{"compound": "YBe2C", "space_group": "I41/amd", "method": "a learned potential, on a structure that the potential relaxed and DFT didn't", "mean atomic volume of the structure optimised with a machine-learned potential and not with DFT [Å^3/atom]": 14.35, "MLFF formation energy E_form of the MLFF-optimised structure without DFT re-optimisation [eV per atom]": -0.140, "energy relative to competing phases from a machine-learning potential, on a geometry optimized with the potential but not with DFT [meV per atom]": 195}
{"compound": "Li2BaTe2Br", "space_group": "Cmcm, No. 63", "method": "a learned potential, on a structure that the potential relaxed and DFT didn't", "mean atomic volume of the structure optimised with a machine-learned potential and not with DFT [Å^3/atom]": 29.58, "MLFF formation energy E_form of the MLFF-optimised structure without DFT re-optimisation [eV per atom]": -1.530, "energy relative to competing phases from a machine-learning potential, on a geometry optimized with the potential but not with DFT [meV per atom]": 79}
{"compound": "MoAs", "space_group": "P-6m2, No. 187", "method": "a learned potential, on a structure that the potential relaxed and DFT didn't", "mean atomic volume of the structure optimised with a machine-learned potential and not with DFT [Å^3/atom]": 15.94, "MLFF formation energy E_form of the MLFF-optimised structure without DFT re-optimisation [eV per atom]": -0.293, "energy relative to competing phases from a machine-learning potential, on a geometry optimized with the potential but not with DFT [meV per atom]": 24}
{"compound": "Y3Ge2S3", "space_group": "I4/mmm, No. 139", "method": "a learned potential, on a structure that the potential relaxed and DFT didn't", "mean atomic volume of the structure optimised with a machine-learned potential and not with DFT [Å^3/atom]": 21.21, "MLFF formation energy E_form of the MLFF-optimised structure without DFT re-optimisation [eV per atom]": -1.810, "energy relative to competing phases from a machine-learning potential, on a geometry optimized with the potential but not with DFT [meV per atom]": -25}
{"compound": "K2NaB3F12", "space_group": "C2, No. 5", "method": "a learned potential, on a structure that the potential relaxed and DFT didn't", "mean atomic volume of the structure optimised with a machine-learned potential and not with DFT [Å^3/atom]": 15.63, "MLFF formation energy E_form of the MLFF-optimised structure without DFT re-optimisation [eV per atom]": -3.228, "energy relative to competing phases from a machine-learning potential, on a geometry optimized with the potential but not with DFT [meV per atom]": 32}
{"compound": "Ba8Pd3", "space_group": "R-3, No. 148", "method": "a learned potential, on a structure that the potential relaxed and DFT didn't", "mean atomic volume of the structure optimised with a machine-learned potential and not with DFT [Å^3/atom]": 44.31, "MLFF formation energy E_form of the MLFF-optimised structure without DFT re-optimisation [eV per atom]": -0.311, "energy relative to competing phases from a machine-learning potential, on a geometry optimized with the potential but not with DFT [meV per atom]": 44}
{"compound": "IrCuB", "space_group": "Fddd", "experiment": "IrCuB (Fdd2): volume = 11.74 Å³/atom (diffraction)", "method": "a learned potential, on a structure that the potential relaxed and DFT didn't", "mean atomic volume of the structure optimised with a machine-learned potential and not with DFT [Å^3/atom]": 11.89, "MLFF formation energy E_form of the MLFF-optimised structure without DFT re-optimisation [eV per atom]": -0.082, "energy relative to competing phases from a machine-learning potential, on a geometry optimized with the potential but not with DFT [meV per atom]": 68}
{"compound": "GaAlTe2", "space_group": "R3m", "method": "a learned potential, on a structure that the potential relaxed and DFT didn't", "mean atomic volume of the structure optimised with a machine-learned potential and not with DFT [Å^3/atom]": 30.14, "MLFF formation energy E_form of the MLFF-optimised structure without DFT re-optimisation [eV per atom]": -0.468, "energy relative to competing phases from a machine-learning potential, on a geometry optimized with the potential but not with DFT [meV per atom]": 6}
{"compound": "Mo2Be3", "space_group": "Fdd2, No. 43", "method": "a learned potential, on a structure that the potential relaxed and DFT didn't", "mean atomic volume of the structure optimised with a machine-learned potential and not with DFT [Å^3/atom]": 10.73, "MLFF formation energy E_form of the MLFF-optimised structure without DFT re-optimisation [eV per atom]": -0.185, "energy relative to competing phases from a machine-learning potential, on a geometry optimized with the potential but not with DFT [meV per atom]": 80}
{"compound": "LiGa2", "space_group": "Imma", "method": "a learned potential, on a structure that the potential relaxed and DFT didn't", "mean atomic volume of the structure optimised with a machine-learned potential and not with DFT [Å^3/atom]": 17.15, "MLFF formation energy E_form of the MLFF-optimised structure without DFT re-optimisation [eV per atom]": -0.246, "energy relative to competing phases from a machine-learning potential, on a geometry optimized with the potential but not with DFT [meV per atom]": 3}
{"compound": "Na2MgP", "space_group": "P4/nmm", "method": "a learned potential, on a structure that the potential relaxed and DFT didn't", "mean atomic volume of the structure optimised with a machine-learned potential and not with DFT [Å^3/atom]": 24.97, "MLFF formation energy E_form of the MLFF-optimised structure without DFT re-optimisation [eV per atom]": -0.510, "energy relative to competing phases from a machine-learning potential, on a geometry optimized with the potential but not with DFT [meV per atom]": 51}
{"compound": "Li4CN2F2", "space_group": "P1", "method": "a learned potential, on a structure that the potential relaxed and DFT didn't", "mean atomic volume of the structure optimised with a machine-learned potential and not with DFT [Å^3/atom]": 10.12, "MLFF formation energy E_form of the MLFF-optimised structure without DFT re-optimisation [eV per atom]": -1.743, "energy relative to competing phases from a machine-learning potential, on a geometry optimized with the potential but not with DFT [meV per atom]": 84}
{"compound": "Li2IrPd", "space_group": "Pnma, No. 62", "method": "a learned potential, on a structure that the potential relaxed and DFT didn't", "mean atomic volume of the structure optimised with a machine-learned potential and not with DFT [Å^3/atom]": 13.21, "MLFF formation energy E_form of the MLFF-optimised structure without DFT re-optimisation [eV per atom]": -0.242, "energy relative to competing phases from a machine-learning potential, on a geometry optimized with the potential but not with DFT [meV per atom]": 54}
{"compound": "Ho5Mg3P4S3", "space_group": "R3m, No. 160", "method": "a learned potential, on a structure that the potential relaxed and DFT didn't", "mean atomic volume of the structure optimised with a machine-learned potential and not with DFT [Å^3/atom]": 20.31, "MLFF formation energy E_form of the MLFF-optimised structure without DFT re-optimisation [eV per atom]": -1.660, "energy relative to competing phases from a machine-learning potential, on a geometry optimized with the potential but not with DFT [meV per atom]": 102}
{"compound": "Li4MgIr2", "space_group": "P4/mbm, No. 127", "method": "a learned potential, on a structure that the potential relaxed and DFT didn't", "mean atomic volume of the structure optimised with a machine-learned potential and not with DFT [Å^3/atom]": 15.44, "MLFF formation energy E_form of the MLFF-optimised structure without DFT re-optimisation [eV per atom]": -0.066, "energy relative to competing phases from a machine-learning potential, on a geometry optimized with the potential but not with DFT [meV per atom]": 106}
{"compound": "MgZr6CdAl2", "space_group": "Cmmm, No. 65", "method": "a learned potential, on a structure that the potential relaxed and DFT didn't", "mean atomic volume of the structure optimised with a machine-learned potential and not with DFT [Å^3/atom]": 20.74, "MLFF formation energy E_form of the MLFF-optimised structure without DFT re-optimisation [eV per atom]": -0.238, "energy relative to competing phases from a machine-learning potential, on a geometry optimized with the potential but not with DFT [meV per atom]": 33}
{"compound": "TcRuAl2", "space_group": "Fm-3m, No. 225", "method": "a learned potential, on a structure that the potential relaxed and DFT didn't", "mean atomic volume of the structure optimised with a machine-learned potential and not with DFT [Å^3/atom]": 13.56, "MLFF formation energy E_form of the MLFF-optimised structure without DFT re-optimisation [eV per atom]": -0.411, "energy relative to competing phases from a machine-learning potential, on a geometry optimized with the potential but not with DFT [meV per atom]": 185}
{"compound": "KLaNb2O7", "space_group": "Cmc21", "method": "a learned potential, on a structure that the potential relaxed and DFT didn't", "mean atomic volume of the structure optimised with a machine-learned potential and not with DFT [Å^3/atom]": 13.26, "MLFF formation energy E_form of the MLFF-optimised structure without DFT re-optimisation [eV per atom]": -3.094, "energy relative to competing phases from a machine-learning potential, on a geometry optimized with the potential but not with DFT [meV per atom]": 42}
{"compound": "YIr2BeSi", "space_group": "I4mm, No. 107", "method": "a learned potential, on a structure that the potential relaxed and DFT didn't", "mean atomic volume of the structure optimised with a machine-learned potential and not with DFT [Å^3/atom]": 15.37, "MLFF formation energy E_form of the MLFF-optimised structure without DFT re-optimisation [eV per atom]": -0.926, "energy relative to competing phases from a machine-learning potential, on a geometry optimized with the potential but not with DFT [meV per atom]": -14}
{"compound": "ScTaO3F2", "space_group": "Pc", "method": "a learned potential, on a structure that the potential relaxed and DFT didn't", "mean atomic volume of the structure optimised with a machine-learned potential and not with DFT [Å^3/atom]": 12.93, "MLFF formation energy E_form of the MLFF-optimised structure without DFT re-optimisation [eV per atom]": -3.591, "energy relative to competing phases from a machine-learning potential, on a geometry optimized with the potential but not with DFT [meV per atom]": 76}
{"compound": "TiGeSi", "space_group": "Cmcm, No. 63", "method": "a learned potential, on a structure that the potential relaxed and DFT didn't", "mean atomic volume of the structure optimised with a machine-learned potential and not with DFT [Å^3/atom]": 15.02, "MLFF formation energy E_form of the MLFF-optimised structure without DFT re-optimisation [eV per atom]": -0.443, "energy relative to competing phases from a machine-learning potential, on a geometry optimized with the potential but not with DFT [meV per atom]": 29}
{"compound": "Na2Ca3O3", "space_group": "I4/mmm, No. 139", "method": "a learned potential, on a structure that the potential relaxed and DFT didn't", "mean atomic volume of the structure optimised with a machine-learned potential and not with DFT [Å^3/atom]": 18.36, "MLFF formation energy E_form of the MLFF-optimised structure without DFT re-optimisation [eV per atom]": -2.329, "energy relative to competing phases from a machine-learning potential, on a geometry optimized with the potential but not with DFT [meV per atom]": 144}
{"compound": "Na3BO3", "space_group": "Fdd2, No. 43", "experiment": "Na3BO3 (P21/c): volume = 12.18 Å³/atom (diffraction)", "method": "a learned potential, on a structure that the potential relaxed and DFT didn't", "mean atomic volume of the structure optimised with a machine-learned potential and not with DFT [Å^3/atom]": 13.30, "MLFF formation energy E_form of the MLFF-optimised structure without DFT re-optimisation [eV per atom]": -2.135, "energy relative to competing phases from a machine-learning potential, on a geometry optimized with the potential but not with DFT [meV per atom]": 95}
{"compound": "Na2H2SO5", "space_group": "P21, No. 4", "method": "a learned potential, on a structure that the potential relaxed and DFT didn't", "mean atomic volume of the structure optimised with a machine-learned potential and not with DFT [Å^3/atom]": 13.05, "MLFF formation energy E_form of the MLFF-optimised structure without DFT re-optimisation [eV per atom]": -1.761, "energy relative to competing phases from a machine-learning potential, on a geometry optimized with the potential but not with DFT [meV per atom]": 29}
{"compound": "Hf17Pd17Sn16H4", "space_group": "I-4, No. 82", "method": "a learned potential, on a structure that the potential relaxed and DFT didn't", "mean atomic volume of the structure optimised with a machine-learned potential and not with DFT [Å^3/atom]": 19.51, "MLFF formation energy E_form of the MLFF-optimised structure without DFT re-optimisation [eV per atom]": -0.717, "energy relative to competing phases from a machine-learning potential, on a geometry optimized with the potential but not with DFT [meV per atom]": 58}
{"compound": "CsPtPb", "space_group": "P21/m, No. 11", "method": "a learned potential, on a structure that the potential relaxed and DFT didn't", "mean atomic volume of the structure optimised with a machine-learned potential and not with DFT [Å^3/atom]": 32.85, "MLFF formation energy E_form of the MLFF-optimised structure without DFT re-optimisation [eV per atom]": -0.233, "energy relative to competing phases from a machine-learning potential, on a geometry optimized with the potential but not with DFT [meV per atom]": -5}
{"compound": "NaZnCo3O5", "space_group": "P2/m", "method": "a learned potential, on a structure that the potential relaxed and DFT didn't", "mean atomic volume of the structure optimised with a machine-learned potential and not with DFT [Å^3/atom]": 9.53, "MLFF formation energy E_form of the MLFF-optimised structure without DFT re-optimisation [eV per atom]": -1.415, "energy relative to competing phases from a machine-learning potential, on a geometry optimized with the potential but not with DFT [meV per atom]": 82}
{"compound": "La2Cd", "space_group": "I4/mcm", "method": "a learned potential, on a structure that the potential relaxed and DFT didn't", "mean atomic volume of the structure optimised with a machine-learned potential and not with DFT [Å^3/atom]": 31.64, "MLFF formation energy E_form of the MLFF-optimised structure without DFT re-optimisation [eV per atom]": -0.173, "energy relative to competing phases from a machine-learning potential, on a geometry optimized with the potential but not with DFT [meV per atom]": 58}
{"compound": "CoB2N2", "space_group": "P3m1", "method": "a learned potential, on a structure that the potential relaxed and DFT didn't", "mean atomic volume of the structure optimised with a machine-learned potential and not with DFT [Å^3/atom]": 6.98, "MLFF formation energy E_form of the MLFF-optimised structure without DFT re-optimisation [eV per atom]": -0.885, "energy relative to competing phases from a machine-learning potential, on a geometry optimized with the potential but not with DFT [meV per atom]": 180}